Calculated properties

Task: estimate the DFT-r2SCAN result for TiNbTa4C6 (C2/m).
Answer: formation energy from the elements -0.82 eV/atom

Task: estimate the DFT-HSE06 result for PbV2O6 (C222).
Answer: formation energy from the elements -2.18 eV/atom
In the lab, PbV2O6 (Pnma) shows a formation enthalpy of -1842 kJ/mol (room-temperature solution calorimetry).

Q: What does DFT-r2SCAN give for ordered MgS0.8Te0.2 (I-4m2)?
A: The formation energy from the elements is -1.51 eV/atom.

Q: What does DFT-PBEsol give for PtPdNi2Si2 (P4mm)?
A: The formation energy from the elements is -0.72 eV/atom.

Q: What does DFT-HSE06 give for ordered Pd2Ge0.5Si0.5 (P4/mmm)?
A: The formation energy from the elements is -0.67 eV/atom.

Task: estimate the MS-B86bl result for Zr3ScIn2Al2 (I4mm).
Answer: formation energy from the elements -0.44 eV/atom

Task: estimate the PET-OMat-S (machine-learned potential) result for Ru2Rh2Co (Immm).
Answer: formation energy from the elements 0.08 eV/atom

Q: What does r2SCAN+SOC give for Rb5HBr3F (Cm)?
A: The formation energy from the elements is -1.83 eV/atom.

Task: estimate the GAM result for La2Se3 (C2/c) (remark: doubtful: it includes the strain energy of another functional's geometry).
Answer: formation energy from the elements -1.63 eV/atom
In the lab, La2Se3 (I-43d) shows a formation enthalpy of -933.5 kJ/mol.

Task: estimate the DFT-HSE06 result for SrAl2PtPb (I4mm).
Answer: formation energy from the elements -0.73 eV/atom

Q: What does mBEEF give for WNbS2Se2 (P3m1) (remark: doubtful: it includes the strain energy of another functional's geometry)?
A: The formation energy from the elements is -0.75 eV/atom.

Task: estimate the DFT-r2SCAN result for SC16 AlAs.
Answer: formation energy from the elements -0.46 eV/atom
In the lab, AlAs (cubic, F-43m) shows a formation enthalpy of -116.3 kJ/mol (298 K).

Q: What does DFT-r2SCAN give for CsGeTlCl6 (P312)?
A: The formation energy from the elements is -1.21 eV/atom.

Q: What does RPA@r2SCAN give for ZnHfO3 (Amm2)?
A: The formation energy from the elements is -2.54 eV/atom.

Q: What does DFT-r2SCAN give for KGeF3 (P2_1/m)?
A: The formation energy from the elements is -2.63 eV/atom.

Task: estimate the DFT-HSE06 result for Ag2ZnSn (Cmmm) (remark: doubtful: it relaxed to a cell whose proportions differ from the given one's by over 8%).
Answer: formation energy from the elements 0.07 eV/atom